Computed values

r2SCAN gives tetragonal Fe3Pt2Co5 (P4/mmm) (remark: doubtful) a density of states within about 0.2 eV of the Fermi level of 0.517 states/eV per atom.

DD-PBE0 predicts that 36H-SiC ((0001)-plane biaxial strain: -2.25%, cell clamped out of plane) has a theoretical smallest direct gap of 3.888 eV. Experimentally, unstrained SiC (cubic, F-43m) has a smallest direct gap of 6.0 eV (300 K).

LDA gives monoclinic In3GaTeSe3 (Pm) (Pm chemical order, 33% hetero-pairs) (remark: doubtful: it includes the strain energy of another functional's geometry) an energy relative to the Pm order with 39% unlike pairs of -2.117 meV/atom.

PBEsol gives monoclinic CrSO4 (C2/c) an extinction coefficient at 193 nm of 0.440.

optB88-vdW predicts that SrGa2P2 (P63/mmc) has a theoretical band gap of 0.21 eV.

PBEsol predicts that MoNi3Si5 (P3m1) has a volume of 13.3 Å³/atom.

PET-OMat-S (machine-learned potential) gives tetragonal NaCoC4O4 (I-4m2) a volume of 15.9 Å³/atom. In the lab, NaCoC4O4 (Pbcm) shows a volume of 17.49 Å³/atom (diffraction).

PET-OMat-S (machine-learned potential) gives orthorhombic CdHgZn2S4 (Ama2) a transverse speed of sound in a polycrystal of 2.152 km/s and an elastic Debye temperature of 251.6 K.

r2SCAN gives Co2CuSn (Fm-3m) a lowest optical phonon at the zone centre (negative if imaginary) of 191.4 cm⁻¹.

r2SCAN gives orthorhombic Ni5Ag3 (Fmmm) (under uniaxial strain of -2.4% in the [100] direction) a density of states within about 0.2 eV of the Fermi level of 0.858 states/eV per atom, a spin polarisation near the Fermi level of -67.26 %, a largest spin moment on one atom of 0.645 μB, an energy relative to the unstrained cell of 4.104 meV/atom and a uniaxial stress, positive in tension of -4.119 GPa.

HSE06 predicts that tetragonal LiAlSnSe4 (I-4) has a formation energy of -0.87 eV/atom.

rev-vdW-DF2 gives monoclinic HfSn2S2Te2Se2 (C2/m) a density of 5.962 g/cm³, a mean distance to the nearest neighbour of 2.692 Å, a lattice constant a of 14.16 Å, a lattice constant b of 3.742 Å, a lattice constant c of 9.800 Å and a β of the conventional cell of 106.7 °.